Simulation summary

Crystal; Space group; Case; Theory; Remark; Result; measured
VTa3NbC5; R3m; -; r2SCAN-L; -; electronic DOS in a window of about ±0.4 eV centered on the Fermi energy 0.397 states/eV per atom; -
PtIrGeSi3; Cm; -; vdW-DF; -; electronic DOS in a window of about ±0.4 eV centered on the Fermi energy 0.230 states/eV per atom; -
Ti6NO; P-31c; -; DFT (r2SCAN); -; computed E_gap 0.00 eV; -
CoSbS3; C2/m; 2D form, 2 monolayers; DFT-LDA; -; CBM depth below vacuum 5.16 eV; -
K2ScRuO6; Fm-3m; substitutional strontium impurity at the potassium site (Sr_K), 1/8 substitution; PBEsol+DMFT; -; "largest paramagnetic-state d-shell local moment at long times 0.493 μ_B; largest equal-time local magnetic moment of any d shell 1.763 μ_B"; -
Sc4PtCu2Al; R-3m; -; MS-PBEl; -; electronic DOS in a window of about ±0.4 eV centered on the Fermi energy 0.610 states/eV per atom; -
Nb5Cr4Al; P4/mmm; (110) surface, film 8.8 angstroms in thickness; DFT (PBEsol); -; E_surf 2.57 J/m²; -
Ti2WAl; Fm-3m; (110) surface, film 8.9 angstroms in thickness; DFT (r2SCAN); doubtful: the average over energy may be far from the value at the Fermi level itself, and can even change the other way; electronic DOS in a window of about ±0.2 eV centered on the Fermi energy 0.959 states/eV per atom; -
PdNiPtSi2; Pmc2_1; -; DFT (r2SCAN); -; "mass density 10.44 g/cc; average nearest-neighbour interatomic distance 2.403 Å; unit-cell edge length a 2.894 Å; b lattice parameter 6.839 Å; c 6.689 Å; average distance between Ni and its 13 nearest neighbours 2.651 Å"; -
Hf2N2Se; P6_3/mmc; (11-20) surface, film 7.2 angstroms in thickness; hybrid DFT (HSE06); -; computed E_gap 2.46 eV; -
Hf5AlSn2; C2/c; neutral hafnium vacancy (V_Hf) (15-fold site), vs. pure elements, 32 atoms/cell; r2SCAN+SOC; doubtful: it includes the strain energy of another functional's geometry; ΔE_f 2.67 eV; -
ilmenite-type zinc tin trioxide; R-3; -; r2SCANh; -; "computed widest band gap in the vicinity of the Fermi level 3.176 eV; computed energy gap between occupied and unoccupied states 3.176 eV"; band gap = 3.7 eV (powder, optical absorption)
VFeF6; R-3; Mn substituting for Fe, 1 in 4; DFT (r2SCAN); -; "total magnetic moment per cell 12.94 μ_B; largest local magnetic moment (spin contribution) 4.337 μ_B"; -
HfRh3Ge2; P6_3/mmc; (10-10) surface, film 11.0 angstroms in thickness; DFT (PBEsol); -; electronic DOS in a window of about ±0.2 eV centered on the Fermi energy 0.399 states/eV per atom; -
RaSr2NiO5; Immm; -; DFT (PBEsol); -; "electronic DOS in a window of about ±0.4 eV centered on the Fermi energy 0.835 states/eV per atom; spin polarization ratio near the Fermi energy -7.73 %; largest local magnetic moment (spin contribution) 0.105 μ_B"; -
Zr2Ge; -; (101) film, about 10 Å thick, with Si for the outermost Ge; AM05; -; electronic DOS in a window of about ±0.2 eV centered on the Fermi energy 0.795 states/eV per atom; -
zinc aluminate spinel; Fd-3m; substitutional ruthenium impurity at the zinc site (Ru_Zn), 1/4 substitution; DFT (r2SCAN); -; substitution energy E_sub 5.08 eV; -
zircon-type dysprosium orthovanadate; -; -; SevenNet-l3i5 (machine-learned potential); -; atomic volume 13.8 Å3/atom; volume = 13.34 Å³/atom (diffraction)
TiSi3O8; P3; substitutional boron impurity at the silicon site (B_Si) (site 2 of 3), 1/9 substitution; DFT (PBEsol); -; "total magnetic moment per cell 1 μ_B; largest local magnetic moment (spin contribution) 0.175 μ_B"; -
Cs3GaP2; P2_1/c; substitutional mercury impurity at the gallium site (Hg_Ga) (site 1 of 2), 1/8 substitution; AM05; doubtful: it includes the strain energy of another functional's geometry; substitution energy E_sub 1.22 eV; -
beta-bismuth orthoniobate; -; substitutional molybdenum impurity at the niobium site (Mo_Nb) (site 2 of 2), 1/4 substitution; hybrid DFT (HSE06); doubtful: it includes the strain energy of another functional's geometry; substitution energy E_sub 3.98 eV; -
Sr2TeBr2; R-3m; sheet, 2 layers; optB88-vdW; -; ionisation energy 6.03 eV; -
KLi2As; Pmmn; (100) surface, 8.9 Å film; DFT-LDA; -; E_surf 0.66 J/m²; -
HfTaS2Se2; P3m1; neutral selenium vacancy (V_Se) (next to 3 Hf), periodic cell with 24 atoms; HSE06+D3(BJ); -; electronic DOS in a window of about ±0.4 eV centered on the Fermi energy 0.365 states/eV per atom; -
ScTiGe4; Amm2; (010) surface, film 5.6 angstroms in thickness; hybrid DFT (HSE06); -; electronic DOS in a window of about ±0.2 eV centered on the Fermi energy 0.504 states/eV per atom; -
ordered Cd0.6Zn0.4S0.4Te0.6; Imm2; (100) surface, film 6.4 angstroms in thickness; r2SCAN+rVV10; -; CBM depth below vacuum 3.93 eV; -
ordered PbS0.8Se0.2; I4/m; (110) surface, film 13.3 angstroms in thickness; DFT (PBEsol); -; ionisation energy 4.55 eV; -
Y5SnSe4; I4/m; -; DFT (PBEsol); -; "C33 200.5 GPa; C44 24.06 GPa; Poisson's ratio (Voigt–Reuss–Hill average) 0.273; longitudinal sound speed in the polycrystalline material 4.720 km s⁻¹; speed of sound (shear waves, polycrystal) 2.639 km s⁻¹; Debye temperature from elastic constants 302.0 K"; -
Sr5Pd2Sn; Fmmm; neutral strontium vacancy (V_Sr) (3-fold site), periodic cell with 32 atoms; DFT-LDA; -; electronic DOS in a window of about ±0.4 eV centered on the Fermi energy 0.519 states/eV per atom; -
La3Pd2Ag; R-3c; (11-20) surface, film 3.8 angstroms in thickness; DFT (PBEsol); doubtful: the cell's symmetry or starting geometry may have kept it from a lower structure; workfunction 2.69 eV; -
V4AuCuC2; P-6m2; (11-20) surface, film 5.8 angstroms in thickness; DFT (PBEsol); -; workfunction 4.12 eV; -
V2MoCr; Fm-3m; substitutional hafnium impurity at the molybdenum site (Hf_Mo), 1/8 substitution; OFR2; -; electronic DOS in a window of about ±0.4 eV centered on the Fermi energy 1.101 states/eV per atom; -